First-principles data

PbSi3 in C2/m, no. 12 by DFT (LDA) → average DOS within approximately ±0.4 eV of the Fermi level 0.144 states/eV per atom
Mg2RhAl2In in C2/m, no. 12 by hybrid DFT (HSE06) → average DOS within approximately ±0.4 eV of the Fermi level 0.289 states/eV per atom, highest phonon frequency at q = 0 for the cell used in the calculation 417.1 cm^-1
Co2SiGe3 in Pn-3m, no. 224 by DFT (LDA) → average DOS within approximately ±0.4 eV of the Fermi level 0.452 states/eV per atom, highest phonon frequency at q = 0 for the cell used in the calculation 295.5 cm^-1, mixing energy relative to CoSi2 and CoGe2 in the Fm-3m structure 31.86 meV/atom
Ta2Nb2S7Se in P3m1 by hybrid DFT (HSE06) → average DOS within approximately ±0.4 eV of the Fermi level 0.431 states/eV per atom
MnSn2 (manganese distannide) in I4/mcm, no. 140 by DFT (LDA) → average DOS within approximately ±0.4 eV of the Fermi level 0.736 states/eV per atom, spin polarisation near the Fermi level -23.69 %, largest atomic spin magnetic moment 2.453 μB [experiment: ordered moment 2.36 μB (CuAl2 (C16) type, for Mn, 77 K, neutron diffraction)]
TaNbWC3 in Fmm2, no. 42 by r2SCAN+rVV10 → average DOS within approximately ±0.4 eV of the Fermi level 0.375 states/eV per atom
Ir2Rh2Cu in Cm, no. 8 by SOGGA → average DOS within approximately ±0.4 eV of the Fermi level 1.037 states/eV per atom
AlB2-type vanadium diboride by DFT-PBEsol → average DOS within approximately ±0.4 eV of the Fermi level 0.388 states/eV per atom, Drude plasma energy ħω_p averaged over directions 6.172 eV, ħω_p,ab 5.881 eV, c-axis unscreened plasma energy 6.716 eV, (ρλ)_avg over directions 7.061 10⁻¹⁶ Ω m², ab-plane ρ × λ 7.530 10⁻¹⁶ Ω m²
Ti2BiSbAs2 in Cm by DFT (LDA) → average DOS within approximately ±0.4 eV of the Fermi level 0.365 states/eV per atom, mixing energy relative to Ti2BiSb3 and Ti2BiAs3 in the Fmm2 structure 9.395 meV/atom
CoIrPt4 in C2/m by AM05 → average DOS within approximately ±0.4 eV of the Fermi level 1.298 states/eV per atom, spin polarisation near the Fermi level -20.77 %, largest atomic spin magnetic moment 1.978 μB
Ta6VCr2Co3 in Immm, no. 71 by DFT (r2SCAN) (remark: doubtful) → average DOS within approximately ±0.4 eV of the Fermi level 0.650 states/eV per atom, spin polarisation near the Fermi level 46.32 %, largest atomic spin magnetic moment 1.365 μB
InGaSb2Se2Te4 in Pm, no. 6 by vdW-DF3-opt1 → average DOS within approximately ±0.4 eV of the Fermi level 0.297 states/eV per atom
Ta2WN3 in R32, no. 155 by DFT-PBEsol → average DOS within approximately ±0.4 eV of the Fermi level 0.339 states/eV per atom, G_VRH 220.5 GPa, aggregate Young's modulus Y (VRH) 554.1 GPa, highest phonon frequency at q = 0 for the cell used in the calculation 578.6 cm^-1, mixing energy relative to WN and TaN in the P-6m2 structure -13.47 meV/atom, Poisson's ratio (Voigt–Reuss–Hill average) 0.257
ScAl3B8 in P6/mmm, no. 191 by DFT (r2SCAN) → average DOS within approximately ±0.4 eV of the Fermi level 0.156 states/eV per atom, highest phonon frequency at q = 0 for the cell used in the calculation 985.6 cm^-1, mixing energy relative to ScB2 and AlB2 in the P6/mmm structure 9.526 meV/atom
Hf3ZrC4 in Pm-3m by DFT (LDA) → average DOS within approximately ±0.4 eV of the Fermi level 0.149 states/eV per atom
Cd3Sn3Se2Te4 in C2/m by optB86b-vdW → average DOS within approximately ±0.4 eV of the Fermi level 0.211 states/eV per atom
Y2ScRh3Ni3In3 in Imm2, +1% biaxial strain in the (010) plane by rev-vdW-DF2 → average DOS within approximately ±0.4 eV of the Fermi level 0.672 states/eV per atom
PrPt5 in Cmmm, no. 65 by N12 → average DOS within approximately ±0.4 eV of the Fermi level 1.339 states/eV per atom, spin polarisation near the Fermi level 50.25 %, largest atomic spin magnetic moment 2.048 μB
Ta2CoRh3 in P-1, no. 2 by DFT-PBEsol → average DOS within approximately ±0.4 eV of the Fermi level 0.701 states/eV per atom, highest phonon frequency at q = 0 for the cell used in the calculation 234.2 cm^-1, mixing energy relative to TaRh2 and TaCo2 in the C2/m structure 26.53 meV/atom
Ba3GaO5 in I4/mcm, no. 140 by AM05 → average DOS within approximately ±0.4 eV of the Fermi level 1.028 states/eV per atom
La3InC in Pm-3m by OFR2 → average DOS within approximately ±0.4 eV of the Fermi level 0.730 states/eV per atom
In3PtSn8 in Pm-3m, no. 221 by hybrid DFT (HSE06) (remark: doubtful) → average DOS within approximately ±0.4 eV of the Fermi level 0.326 states/eV per atom
Hf3V3C2N4 in P3m1 by hybrid DFT (HSE06) → average DOS within approximately ±0.4 eV of the Fermi level 0.332 states/eV per atom
Ti2NbAlC2 in P3m1, no. 156 by rMS-RPBEl → average DOS within approximately ±0.4 eV of the Fermi level 0.316 states/eV per atom
GdPd2In in Immm, no. 71 by rev-vdW-DF2+U+SOC → average DOS within approximately ±0.4 eV of the Fermi level 0.569 states/eV per atom, largest atomic spin magnetic moment 6.884 μB, maximum absolute m_orb over all atomic sites 0.003 μB
Zr2Ti4CuAgN2 in I4/mmm, no. 139 by rev-vdW-DF2 → average DOS within approximately ±0.4 eV of the Fermi level 0.808 states/eV per atom
Mo3GaC2 in P63/mmc, no. 194, using the V3GaC2 cell parameters by hybrid DFT (HSE06) → average DOS within approximately ±0.4 eV of the Fermi level 0.509 states/eV per atom
V2Ni3Pd in Pmm2, no. 25 by DFT-PBEsol → average DOS within approximately ±0.4 eV of the Fermi level 0.857 states/eV per atom, G_VRH 90.14 GPa, aggregate Young's modulus Y (VRH) 239.3 GPa, highest phonon frequency at q = 0 for the cell used in the calculation 280.6 cm^-1, Poisson's ratio (Voigt–Reuss–Hill average) 0.328, longitudinal wave speed cL in a polycrystal 6.234 km s⁻¹
spinel MgV2O4, +0.8% uniaxial deformation along [001] by rev-vdW-DF2+U (remark: not the ground state) → average DOS within approximately ±0.4 eV of the Fermi level 0.464 states/eV per atom, spin polarisation near the Fermi level 100 %, largest atomic spin magnetic moment 1.894 μB [experiment: MgV2O4 (Fd-3m): ordered moment 0.47 μB (for V, the component along c, at a low temperature, by neutron diffraction, on a single crystal)]
rock-salt tantalum(II) oxide by TM → average DOS within approximately ±0.4 eV of the Fermi level 0.653 states/eV per atom
Sn2GePb9 in P3m1, no. 156 by rMS-RPBEl → average DOS within approximately ±0.4 eV of the Fermi level 0.350 states/eV per atom
W2Mo4Co3Ru in Amm2, no. 38 by DFT (r2SCAN) (remark: doubtful: two programs disagree under PBEsol) → average DOS within approximately ±0.4 eV of the Fermi level 0.765 states/eV per atom, largest atomic spin magnetic moment 1.652 μB